Computed values

With rVV10, we obtain for ordered Ge0.25Sn0.75O (P4mm, #99) a mass per unit volume of 5.751 g/cc, an average nearest-neighbor distance of 2.215 Å, a cell parameter a of 3.834 Å, a lattice parameter c of 9.680 Å and an average distance from the Ge site to its 4 nearest neighbors of 2.152 Å.
With GGA-PBEsol, we obtain for Ga5SbAs6 (P3m1) (on the lattice of Ga5AlAs6) an average nearest-neighbor distance of 2.430 Å and an average distance from the Sb site to its 4 nearest neighbors of 2.717 Å.
With GFN1-xTB (tight binding), we obtain for lonsdaleite (C) (P63/mmc, #194) (at 2 gigapascals) a mean atomic volume of 5.6 Å³/atom. As measured, C (P63/mmc) at ambient pressure has a volume of 5.56 Å³/atom (diffraction).
Calculations on LuGaAl2O6 (C2/m, #12) with GGA-PBEsol (remark: doubtful) yield a reciprocal of the direction-averaged inverse hole effective mass of 1.785 m0.
With GGA-PBE, we obtain for wurtzite GeC a mass per unit volume of 5.755 g/cc, an average nearest-neighbor distance of 1.991 Å, a cell parameter a of 3.248 Å, a lattice parameter c of 5.345 Å and an average distance from the Ge site to its 4 nearest neighbors of 1.994 Å.
With LDA, we obtain for K3P (P63/mmc, #194) a mean atomic volume of 32.1 Å³/atom.
With LDA, we obtain for ordered In0.75Ga0.25Se0.75S0.25 (P3m1, #156) (biaxially strained by +1.5% in the (0001) plane) a strain energy of 3.123 meV per atom and a half-trace of the in-plane stress tensor (compression negative) of 1.145 GPa.
Calculations on a sheet of Hf4S3Te3Se2 (-1% biaxial strain in its plane) with HSE (remark: doubtful: the step to a band edge, which was taken from another method's bands, may not hold here) yield a calculated E_gap of 0.00 eV.
With LDA, we obtain for a 2D sheet of ordered Zr0.5Hf0.5PCl (remark: doubtful) an electron affinity of 4.84 eV.
With LDA, we obtain for Sc3Al2BN6 (C2/m, #12) (remark: doubtful: it includes the strain energy of another functional's geometry) a formation enthalpy of -1.59 eV per atom.
With GGA-PBEsol, we obtain for CsTiOSe (Pmm2) (on the lattice of RbTiOSe) a magnetic moment of 0.25 μB/atom.
Calculations on ordered Sc0.5Ga0.5N (P4/mmm, #123) with LDA yield a bulk elastic modulus of 222 GPa.